DFT results

Compound	Symmetry	Case	Method	Remark	Result	measured
BaSrFe2O6	Fm-3m	-	SCAN+rVV10	-	magnetization M 0.8 μB per atom	-
tin nitride (Sn3N4)	R-3m, rhombohedral	-	SCAN0	-	calculated smallest direct gap 1.716 eV	Sn3N4 (γ, spinel, Fd-3m): band gap 1.55 eV
Mg4Pd3AuAl2	C2	-	WC	doubtful: it includes the strain energy of another functional's geometry	ΔEf -0.6 eV atom⁻¹	-
ordered In0.25Ga0.25Al0.5N	R-3m, rhombohedral	under biaxial strain of +1% in the (0001) plane	DFT-PBEsol	-	cell volume per atom 10 Å^3/atom	-
PdInSb	Fmmm	-	DFT-r2SCAN	-	cell volume per atom 21 Å^3/atom	-
silver mercury scandium selenide (AgHg2ScSe4)	I-42m, tetragonal	-	SevenNet-l3i5 (machine-learned potential)	-	ΔEf -0.6 eV atom⁻¹	-
Cs2TiF4Cl2	C2/m, monoclinic	2 GPa	DFT-PBEsol	-	cell volume per atom 21 Å^3/atom	-
zinc gallium nitride (ZnGaN2)	P-4m2, tetragonal	-	DFT-r2SCAN	-	electronic DOS in a window of about ±0.4 eV centered on the Fermi energy 0.471 states/eV per atom; highest zone-center phonon frequency of the computed cell 652.7 cm-1	-
SrMg2Lu intermetallic	P4/mmm, tetragonal	-	DFT-r2SCAN	-	c-axis resistivity–mean free path product 23.16 10⁻¹⁶ Ω m²	-
Ni5GeSi	P4/mmm	-	DFT-r2SCAN	-	cell volume per atom 11 Å^3/atom	-
B2 NiMn	Pm-3m, cubic	uniaxial strain ε = +3% along [001]	rMS-RPBEl	-	cell volume per atom 12 Å^3/atom	unstrained NiMn (Pm-3m): volume 13.23 Å³/atom (diffraction)
zinc germanide (Zn3Ge)	Pm-3m, cubic	at the lattice parameters of Cu3Ge	DFT-r2SCAN	-	electron-phonon resistivity at 300 K 4 μΩ cm	-